rhombohedral Ni$_6$Pd (No. 166)
functional: PBEsol+DMFT
calculated electronic band gap: 0.00 eV

RbMgCuTe2 (I-4m2)
functional: TM
average electron effective mass: 0.19 m₀

tetragonal Fe$_2$SiZn (No. 123)
functional: PBEsol+SOC
magnetic moment: 0.34 μB per atom

cubic SiV$_3$, -1.5% uniaxial strain along [111]
functional: DFT (r2SCAN)
atomic volume: 12.8 Å3/atom
observed: unstrained SiV3 (Pm-3n): volume 13.30 Å³/atom (diffraction)

hexagonal Mo$_3$NiRh$_2$ (No. 187)
functional: DFT-PBEsol
density of states N(E) averaged over approximately E$_F$ ± 0.2 eV: 0.953 states/eV per atom
Hill shear modulus: 90.70 GPa
isotropic Young's modulus in the Voigt–Reuss–Hill (VRH) scheme: 245.1 GPa
elastic stiffness coefficient c$_{11}$: 371.8 GPa
elastic stiffness coefficient c$_{12}$: 267.4 GPa
elastic stiffness coefficient c$_{13}$: 177.5 GPa

tetragonal As$_6$Ca$_4$Cu$_8$GeSi (No. 121)
functional: OFR2
remark: doubtful: it includes the strain energy of another functional's geometry
E$_f$: -0.52 eV atom⁻¹

rhombohedral Cd$_2$Ga$_3$Zn$_3$ (No. 155), +3% biaxial strain in the (0001) plane
functional: r2SCAN+D3(BJ)
atomic volume: 17.4 Å3/atom

tetragonal FLaTe (No. 129)
functional: MGGAC
calculated electronic band gap: 1.12 eV